First-principles data

Compound, Symmetry, System, Functional, Remark, top zone-centre optical mode [cm-1], measured
Al5N2P3, No. 160, -, r2SCAN, without LO-TO splitting, 749, -
Al4GaN5, No. 71, -, PBEsol, without LO-TO splitting, 770, -
Ag3Na3Sb2, No. 166, +1% axial strain in the [0001] direction, PBEsol, without LO-TO splitting, 223, -
MgCdSTe, P3m1, -, optPBE-vdW, without LO-TO splitting, 335, -
AlZnLa, No. 44, (001) plane strained biaxially by -1%, SevenNet-0 (machine-learned potential), without LO-TO splitting, 224, -
LuAu5, F-43m, -, r2SCAN, without LO-TO splitting, 236, -
scandium tantalate (ScTaO4), No. 109, -, PBEsol, without LO-TO splitting, 832, -
Ge3Si5, No. 160, +1.6% axial strain in the [0001] direction, HSE06, without LO-TO splitting, 500, -
Ta3Nb4, I4/mmm, +0.75% biaxial strain in the (110) plane, PBEsol, without LO-TO splitting, 205, -
CaPd3Au2, P6/mmm, -, PET-OMat-S (machine-learned potential), without LO-TO splitting, 238, -
CuRh2Ir2, No. 8, at 10 gigapascals, PET-OMAD-S (machine-learned potential), without LO-TO splitting, 246, -
TiHfBS, No. 164, -, PBEsol, without LO-TO splitting, 607, -
TiVC2, R-3m, -, PBEsol, without LO-TO splitting, 745, -
Cd5STe4, No. 160, +0.8% axial strain in the [1-100] direction, HSE06, without LO-TO splitting, 268, -
CrSc2N3, No. 139, -, HSE06, not the ground state; without LO-TO splitting, 657, -
SiGe7, No. 115, at 8 gigapascals, r2SCAN, without LO-TO splitting, 435, -
ZnFr2F5, No. 123, "+2% [110] uniaxial strain, lateral dimensions fixed", PBEsol, without LO-TO splitting, 453, -
Zn3Cd2SSe4, No. 160, (11-20) plane strained biaxially by -3%, PET-OMat-S+D3(BJ) (machine-learned potential), without LO-TO splitting, 329, -
shcherbinaite (vanadium pentoxide), -, -, HSE06+D3(BJ), without LO-TO splitting, 1114, highest zone-centre phonon = 992 cm⁻¹ (Raman spectroscopy)
Cu2InGaSe2O2, Fmm2, -, r2SCAN, without LO-TO splitting, 514, -
Y2S2Se, No. 71, -, LDA, without LO-TO splitting, 314, -
CaCoS2O8, C2/m, -, MACE-MPA-0 (machine-learned potential), without LO-TO splitting, 1139, -
Cu3Ag5, No. 123, -1.5% axial strain in the [110] direction, PET-OMat-S (machine-learned potential), without LO-TO splitting, 214, -
chalcopyrite zinc tin antimonide, -, (110) plane strained biaxially by -0.75%, PBEsol, without LO-TO splitting, 204, -